the AgF2 (101) surface (I4/mcm) (8.6 Å thick) was studied in vdW-DF-cx, where its computed bandgap equals 0.0 eV. As measured, bulk AgF2 (alpha-AgF2, Pbca) has a band gap of 2.2 eV (ceramic, spectroscopic ellipsometry).

Within BEEF-vdW, Pd5Sc4Y (P4/mmm) is found to have a density of states within about 0.2 eV of the Fermi energy of 0.658 states/eV per atom.

A sheet of VSe5 (Cmcm) (2 layers) was studied in r2SCAN+rVV10, where its vacuum work function equals 4.6 eV.

NbTa5As3P3 (P3m1) was studied in r2SCAN+D3(BJ), where its density of states within about 0.4 eV of the Fermi energy equals 0.182 states/eV per atom.

the AuV5 (100) surface (Cmmm) (4.4 Å thick) was studied in HISS, where its vacuum work function equals 4.5 eV.

Within EAM (force field), the AlCuTi (11-20) surface (P-6m2) (4.2 Å thick) is found to have a surface energy σ of 1.2 J/m^2.

A N_O center in BeO (Pm-3n) (1 in every 24 substituted) was studied in GW (G0W0@r2SCAN), where its computed gap between the highest occupied and lowest unoccupied levels equals 3.887 eV.

Within DFT (r2SCAN), CaFeSn3 (I4mm) is found to have a density of states within about 0.2 eV of the Fermi energy of 0.506 states/eV per atom, a degree of spin polarisation around E_F of -33.99 % and a maximum local spin moment of 1.985 μ_B.